Simulation summary

Calculations on YSc₃AlN₅ [Imm2] (+2.4% equibiaxial strain in (010)) with r2SCAN yield an a of 3.239 angstrom, a lattice parameter b of 4.524 angstrom, a c-axis lattice parameter of 16.27 angstrom, a density of 4.467 g/cm^3, a mean distance to the closest neighbouring atom of 2.223 angstrom and a shortest bond length from Y to its first coordination sphere of 2.263 angstrom.

Calculations on LuY₂Ni₃Sb₃ [P3m1] (uniaxially strained by -2% along [112̄0]) with PBE yield an a of 4.470 angstrom, a c-axis lattice parameter of 11.03 angstrom, a density of 7.877 g/cm^3, a mean distance to the closest neighbouring atom of 2.707 angstrom, a shortest bond length from Sb to its first coordination sphere of 2.692 angstrom and a maximum first-shell bond length around antimony of 2.802 angstrom.

With r2SCAN, we obtain for Ni₂Al [P3̄m1] an a of 3.979 angstrom, a c-axis lattice parameter of 4.909 angstrom, a density of 7.124 g/cm^3, a mean distance to the closest neighbouring atom of 2.403 angstrom, a shortest bond length from Ni to its first coordination sphere of 2.377 angstrom and a maximum first-shell bond length around nickel of 2.931 angstrom.

With r2SCAN, we obtain for ScTe [P63/mmc] an a of 4.137 angstrom, a c-axis lattice parameter of 13.77 angstrom, a density of 5.618 g/cm^3, a mean distance to the closest neighbouring atom of 2.922 angstrom, a shortest bond length from Te to its first coordination sphere of 2.901 angstrom and a maximum first-shell bond length around tellurium of 2.988 angstrom. When ScTe (P63/mmc) is measured, a = 4.097, c = 13.602 Å (293 K, diffraction). When ScTe (hexagonal, P63/mmc) is measured, the density is 5.65 g/cm³ (298 K).

With PBEsol, we obtain for rutile vanadium(IV) oxide an a of 4.538 angstrom, a c-axis lattice parameter of 2.805 angstrom, a density of 4.769 g/cm^3, a mean distance to the closest neighbouring atom of 1.905 angstrom, a shortest bond length from O to its first coordination sphere of 1.905 angstrom and a maximum first-shell bond length around oxygen of 1.919 angstrom. As measured, it has a = 4.54 Å (rutile, X-ray diffraction) and a density of 4.67 g/cm³ (rutile).

With PBEsol, we obtain for PbGe7 [P3m1] (at 3 GPa) an a of 4.033 angstrom, a c-axis lattice parameter of 13.46 angstrom, a density of 6.267 g/cm^3, a mean distance to the closest neighbouring atom of 2.458 angstrom, a shortest bond length from Pb to its first coordination sphere of 2.609 angstrom and a maximum first-shell bond length around lead of 2.667 angstrom.

Calculations on iron monotelluride [Cmme] (-1.2% equibiaxial strain in (001)) with rev-vdW-DF2 yield an a of 5.123 angstrom, a lattice parameter b of 5.299 angstrom, a c-axis lattice parameter of 6.337 angstrom, a density of 7.082 g/cm^3, a mean distance to the closest neighbouring atom of 2.530 angstrom and a shortest bond length from Te to its first coordination sphere of 2.530 angstrom. Experimentally, unstrained FeTe (P4/nmm) has a density of 6.8 g/cm³.

Calculations on ordered In₀.₅Ga₀.₂₅Al₀.₂₅N [Pm] (uniaxially strained by +2% along [010]) with r2SCAN yield an a of 5.461 angstrom, a lattice parameter b of 3.403 angstrom, a c-axis lattice parameter of 5.739 angstrom, a density of 5.954 g/cm^3, a mean distance to the closest neighbouring atom of 1.968 angstrom and a shortest bond length from Al to its first coordination sphere of 1.862 angstrom.

Calculations on Fe₄Co₃ [R3] (external pressure of 2.5 GPa) with PBE yield an a of 6.673 angstrom, a c-axis lattice parameter of 6.150 angstrom, a density of 8.405 g/cm^3, a mean distance to the closest neighbouring atom of 2.481 angstrom, a shortest bond length from Fe to its first coordination sphere of 2.481 angstrom and a maximum first-shell bond length around iron of 2.562 angstrom.

With PBE, we obtain for SmNdFe₄Co₁₃ [R3m] an a of 8.387 angstrom and a c-axis lattice parameter of 12.27 angstrom.

Calculations on NiPt₃GeSi₃ [Pm] (-1.2% equibiaxial strain in (010)) with PBE yield an a of 5.481 angstrom, a lattice parameter b of 3.644 angstrom, a c-axis lattice parameter of 5.933 angstrom, a density of 11.22 g/cm^3, a mean distance to the closest neighbouring atom of 2.414 angstrom and a shortest bond length from Ni to its first coordination sphere of 2.367 angstrom.

Calculations on Ba₂TiNbS₆ [P3̄m1] (uniaxially strained by -2.4% along [11̄00]) with PBEsol yield an a of 6.635 angstrom, a c-axis lattice parameter of 5.698 angstrom, a density of 4.569 g/cm^3, a mean distance to the closest neighbouring atom of 2.605 angstrom, a shortest bond length from Ba to its first coordination sphere of 3.311 angstrom and a maximum first-shell bond length around barium of 3.430 angstrom.

With PBE, we obtain for CaPbZr₂O₆ [P4/mmm] an a of 4.160 angstrom, a c-axis lattice parameter of 8.329 angstrom, a density of 6.058 g/cm^3 and a mean distance to the closest neighbouring atom of 2.241 angstrom.

With PBE, we obtain for ordered Cs₀.₅Rb₀.₅Cl [P4/mmm] an a of 4.103 angstrom, a c-axis lattice parameter of 8.221 angstrom, a density of 3.471 g/cm^3, a mean distance to the closest neighbouring atom of 3.532 angstrom, a shortest bond length from Cl to its first coordination sphere of 3.508 angstrom and a maximum first-shell bond length around chlorine of 4.276 angstrom.

Calculations on AlB₇N₈ [Pmm2] (external pressure of 3 GPa) with PBE+D3(BJ) yield an a of 2.568 angstrom, a lattice parameter b of 12.41 angstrom, a c-axis lattice parameter of 4.517 angstrom, a density of 2.477 g/cm^3, a mean distance to the closest neighbouring atom of 1.472 angstrom and a shortest bond length from B to its first coordination sphere of 1.327 angstrom.

Calculations on Ba₂PbSnF₈ [P4mm] with PBE+D3(BJ) yield an a of 4.473 angstrom, a c-axis lattice parameter of 10.67 angstrom, a density of 5.852 g/cm^3 and a mean distance to the closest neighbouring atom of 2.365 angstrom.

With r2SCAN, we obtain for Cs2TiF6 [P-3m1] an a of 6.206 angstrom, a c-axis lattice parameter of 4.954 angstrom, a density of 4.298 g/cm^3 and a mean distance to the closest neighbouring atom of 2.163 angstrom. In experiments on it, a = 6.213, c = 5.004 Å (295 K, diffraction) and the density is 4.1 g/cm³.

With PBEsol, we obtain for NiPt [P-6m2] (+3.6% uniaxial strain along [0001]) an a of 2.656 angstrom, a c-axis lattice parameter of 4.336 angstrom, a density of 15.91 g/cm^3, a mean distance to the closest neighbouring atom of 2.655 angstrom, a shortest bond length from Pt to its first coordination sphere of 2.655 angstrom and a maximum first-shell bond length around platinum of 2.656 angstrom.

Calculations on CoPdSi₂ [P2₁] (uniaxially strained by -1.5% along [010]) with PBEsol yield an a of 4.616 angstrom, a lattice parameter b of 4.543 angstrom, a c-axis lattice parameter of 4.632 angstrom, a density of 7.577 g/cm^3, a mean distance to the closest neighbouring atom of 2.372 angstrom and a shortest bond length from Si to its first coordination sphere of 2.336 angstrom.

Calculations on PtPdNi₂Si₄ [Pm] (-2.4% equibiaxial strain in (010)) with PBE yield an a of 5.274 angstrom, a lattice parameter b of 3.569 angstrom, a c-axis lattice parameter of 5.765 angstrom, a density of 8.129 g/cm^3, a mean distance to the closest neighbouring atom of 2.340 angstrom and a shortest bond length from Si to its first coordination sphere of 2.278 angstrom.

Calculations on ordered Sn₀.₅Si₀.₅O₂ [C2] (external pressure of 4 GPa) with PBEsol yield an a of 4.851 angstrom, a lattice parameter b of 9.075 angstrom, a c-axis lattice parameter of 8.238 angstrom, a density of 3.866 g/cm^3, a mean distance to the closest neighbouring atom of 1.699 angstrom and a shortest bond length from O to its first coordination sphere of 1.621 angstrom.

With PBE+D3(BJ), we obtain for MoSSe [P-6m2] an a of 3.211 angstrom, a c-axis lattice parameter of 24.82 angstrom, a density of 6.207 g/cm^3 and a mean distance to the closest neighbouring atom of 2.454 angstrom.

Calculations on orthorhombic chromium orthovanadate [Cmcm] (+2.4% equibiaxial strain in (010)) with PBEsol (remark: not the ground state) yield an a of 5.666 angstrom, a lattice parameter b of 8.022 angstrom, a c-axis lattice parameter of 6.142 angstrom, a density of 3.972 g/cm^3, a mean distance to the closest neighbouring atom of 1.754 angstrom and a shortest bond length from O to its first coordination sphere of 1.664 angstrom. Experiment gives CrVO4 (Cmcm) a = 5.568, b = 8.208, c = 5.977 Å (diffraction, on the paper's own axes).

With PBE, we obtain for γ-tungstic oxide (external pressure of 4 GPa) an a of 7.471 angstrom, a lattice parameter b of 7.522 angstrom, a c-axis lattice parameter of 7.532 angstrom, a density of 7.281 g/cm^3, a mean distance to the closest neighbouring atom of 1.812 angstrom and a shortest bond length from O to its first coordination sphere of 1.796 angstrom. As measured, WO3 (P21/c) at ambient pressure has a density of 7.16 g/cm³ (specific gravity). As measured, WO3 (monoclinic, P21/c) has a = 7.297, b = 7.528, c = 7.68 Å (powder, P21/n setting, XRD Rietveld refinement, on the paper's own axes).